DFT results

| Compound | Symmetry | Case | Theory | Remark | Result | expt. |
|---|---|---|---|---|---|---|
| Ir₂Ni₂GeSi₃ | #6 | - | PBEsol | - | mean distance from Ir to its 10 nearest neighbours 2.602 Å | - |
| NbWS₂Te₂ | #160 | (2+2) SL | PBE+D3(BJ) | - | energy of formation -0.62 eV per atom | - |
| MnBi₂Te₄ | - | free-standing 2D crystal, 180°-twisted bilayer, Te-on-Te stacking | r2SCAN+rVV10 | - | net moment 0.71 μB per atom | - |
| ZrMoN₂ | #187 | - | PET-MAD-S 1.6 (machine-learned potential) | - | energy of formation -1.03 eV per atom | - |
| Li₂NaSi | #139 | - | r2SCAN | doubtful: it includes the strain energy of another functional's geometry | energy of formation -0.09 eV per atom | - |
| InAlAsP | #25 | - | PBE | - | energy of formation -0.38 eV per atom | - |
| Heusler Ni₂MnIn | - | - | PET-OMat-S (machine-learned potential) | - | energy of formation -0.11 eV per atom | formation enthalpy = -97.99 kJ/mol (298 K, direct reaction calorimetry) |
| tungsten disulfide | - | free-standing 2D crystal | r2SCAN | doubtful: it includes the strain energy of another functional's geometry | energy of formation -0.93 eV per atom | - |
| InGaSSe | - | free-standing 2D crystal, two monolayers stacked with a 180° twist, sulfur above gallium | vdW-DF2 | doubtful | electron affinity 4.39 eV | - |
| ZnHgHf2O6 | R-3 | 2 + 2 superlattice | MACE-MPA-0 (machine-learned potential) | - | energy of formation -2.56 eV per atom | - |
| CuAl₂S₄ | - | free-standing 2D crystal | PBE+D3(BJ) | - | density of states within about 0.2 eV of the Fermi level 0.354 states/eV per atom | - |
| CdHg₂Zn₃Se₃S₃ | #8 | (1+1) SL | r2SCAN | - | hole mass (harmonic mean over directions) 0.194 m_e | - |
| paraelectric hexagonal YMnO3 | P63/mmc | - | r2SCAN | - | largest spin moment on one atom 3.711 μB | YMnO3 (hexagonal, P63cm): ordered moment = 2.9 μB (for Mn, 30 K, neutron powder diffraction) |
| Ir₄NiCu₃ | #3 | - | LDA | - | density of states within about 0.4 eV of the Fermi level 1.124 states/eV per atom | - |
| Ga₃AlAs₄ | #38 | - | PET-MAD-S 1.6 (machine-learned potential) | - | volume 22.8 Å³ per atom | - |
| ZrSnSe2S2 | Cmm2 | 4 + 4 superlattice | PBE | - | density of states within about 0.4 eV of the Fermi level 0.199 states/eV per atom | - |
| Ba2TaSnO6 | P4/mmm | - | AM05 | - | density of states within about 0.4 eV of the Fermi level 0.148 states/eV per atom | - |
| AlBNP | #156 | - | RPBE | - | mean electron mass 0.28 electron masses | - |
| SrLaPd4Ge4 | P4/mmm | 1 + 1 superlattice | r2SCAN | - | density of states within about 0.4 eV of the Fermi level 0.552 states/eV per atom | - |
| Zn4P2IBr | P3m1 | 1 + 1 superlattice | PET-OMat-S+D3(BJ) (machine-learned potential) | - | shear modulus (Hill average) 11.71 GPa; Young's modulus (Hill average) 31.49 GPa; elastic constant C11 91.00 GPa; elastic constant C12 42.10 GPa; elastic constant C13 9.80 GPa; elastic constant C33 39.14 GPa | - |
| copper indium oxide | #156 | - | PBE+D3(BJ) | doubtful: it includes the strain energy of another functional's geometry | energy of formation -0.86 eV per atom | - |
| Fe2CoPt3Ni2 | Pmm2 | - | PBE | - | lattice constant a 3.702 Å; lattice constant b 3.781 Å; lattice constant c 7.499 Å; density 13.82 g/cm³; mean distance to the nearest neighbour 2.597 Å; mean distance from Ni to its 12 nearest neighbours 2.633 Å | - |
| HfZrO4 | P-4m2 | - | PBEsol | doubtful | hole mass (harmonic mean over directions) 1.652 m_e | - |
| Ge₂SbBiSe₅ | - | free-standing 2D crystal | rev-vdW-DF2 | doubtful | electron affinity 4.91 eV | - |
| Ag₂InGaSe₄ | #82 | (3+3) SL | r2SCAN | - | density 5.616 g/cm³; mean distance to the nearest neighbour 2.534 Å; lattice constant a 6.078 Å; lattice constant c 34.39 Å; mean distance from In to its 4 nearest neighbours 2.604 Å; mean distance from Ga to its 4 nearest neighbours 2.427 Å | - |
| TiVMo | Imma | - | r2SCAN | - | density of states within about 0.4 eV of the Fermi level 0.866 states/eV per atom | - |
| BiSbSe₃ | - | free-standing 2D crystal, two monolayers stacked with a 180° twist, selenium above bismuth | HSE06 | - | calculated band gap 0.75 eV | - |
| NbMoSe₂S₂ | #6 | (2+2) SL | r2SCAN+D3(BJ) | - | calculated band gap 0.00 eV | - |
| PtSeTe | - | free-standing 2D crystal | PBE | doubtful | ionization potential 5.70 eV | - |
| defect chalcopyrite cadmium thiogallate | - | - | HSE06@PBE | - | calculated band gap 3.06 eV | band gap = 3.44 eV (298 K, direct; nature of gap disputed, absorption) |
| Mn₂AsP | #26 | (3+3) SL | WC | - | net moment 0.68 μB per atom | - |
| 2H-CuAlO2 | P63/mmc | - | PBEsol | doubtful | hole mass (harmonic mean over directions) 4.910 m_e | CuAlO2 (delafossite 3R, R-3m): hole mass = 0.6 m_e (single crystal, in the basal plane, 300 K, ARPES) |